At the GGA-PBEsol level, BaFe2Se4 (space group P6322) shows a max. atomic spin moment m_s of 2.865 Bohr magnetons. In the lab, BaFe2Se4 (I4/m) shows an ordered moment of 2.09 μB (for Fe, 2 K, neutron powder diffraction).
At the DFT-LDA level, CoAl4 (space group I4/mmm) shows a calculated E_gap of 0.00 eV.
At the GGA-PBE level, TiSiC2 (space group P63mc) shows an electron effective mass m* of 0.38 m0.
At the GGA-PBEsol level, Cs2HgS2 (space group Pbam) (+2.4% biaxial strain in the (010) plane) shows an electron effective mass m* of 0.52 m0.
According to GGA-PBEsol, In2PAs (space group P3m1, #156) has a density of 5.203 g cm⁻³, a mean nearest-neighbour distance of 2.572 Å, a cell length a of 4.222 Å, a unit cell dimension c of 6.938 Å and a mean bond length between the In site and its 4 nearest neighbours of 2.591 Å.
According to MACE-MPA-0 (machine-learned potential), ScCu2InO4 (space group P-3m1, #164) has a volume of 13.7 Å3/atom.
At the PET-OMAD-S (machine-learned potential) level, PtPd2Ni3Si3 (space group Amm2) (+1.6% biaxial strain in the (010) plane) shows an E_strain of 4.514 meV atom⁻¹ and a mean in-plane stress σ_∥ (positive = tensile) of 3.510 GPa.
According to GW (G0W0 from LDA), ZnO has a calculated E_gap of 2.38 eV. Experimentally, ZnO (P63mc) has a band gap of 3.35 eV (hexagonal).
According to LAK, SrCaScIrO6 (space group F-43m, #216) has a DOS within ~0.2 eV of E_F of 0.250 states/eV per atom, a spin polarization around the Fermi energy of -99.95 % and a max. atomic spin moment m_s of 1.211 Bohr magnetons.
At the GGA-PBEsol level, La2RuAlO6 (space group P4/mmm, #123) (P = 16 GPa) shows a volume change of -6.323 %.
According to PBEsol+D3(BJ), Ba2ZnS3 (space group P-6) (remark: doubtful) has a reciprocal of the direction-averaged inverse hole effective mass of 1.130 m0.
At the revPBE level, vacancy-ordered double perovskite Rb2PdCl6 (remark: doubtful) shows a reciprocal of the direction-averaged inverse hole effective mass of 1.937 m0.